DFT results

Compound, Space group, Case, Functional, Remark, Result, measured
orthorhombic Sr2CuPdCl8, #69, -, HSEsol, not the ground state; doubtful, direction-averaged hole mass m_h (harmonic mean) 0.850 m₀, -
orthorhombic ordered Ba0.5Ca0.5PdO3, #38, -, DFT (r2SCAN), doubtful, effective mass of electrons 1.24 m₀, -
tetragonal Ta2VSi2, #127, -, DFT-LDA, -, average DOS within approximately ±0.2 eV of the Fermi level 0.711 states/eV per atom, -
orthorhombic TeO2, #43, -, DFT (r2SCAN), -, volume 16 A^3/atom, TeO2 (P41212): volume = 14.70 Å³/atom (diffraction)
Rb2SrCd2S4, C2/m, -1% biaxial strain in the (001) plane, PET-OMAD-S (machine-learned potential), -, E_strain 1.128 meV per atom; average in-plane stress (tensile positive) -0.657 GPa, -
cubic PtCoSi, #216, on the lattice of PtPdSi, DFT (PBEsol), -, "average DOS within approximately ±0.2 eV of the Fermi level 0.660 states/eV per atom; Fermi-surface average of v_F 4.598 10⁵ m/s; largest local magnetic moment (spin contribution) 0.000 μ_B; orientationally averaged unscreened plasma frequency 5.353 eV; product of resistivity and electron mean free path, averaged over directions 9.431 10⁻¹⁶ Ω m²", -
orthorhombic Sr2PdGa3, #25, -, PET-OMAD-S (machine-learned potential), without LO-TO splitting, highest-frequency Γ mode without LO–TO splitting 217 cm⁻¹, -
orthorhombic ordered Sr0.5Ca0.5PdAu4, #44, -, WC, -, average DOS within approximately ±0.4 eV of the Fermi level 0.278 states/eV per atom, -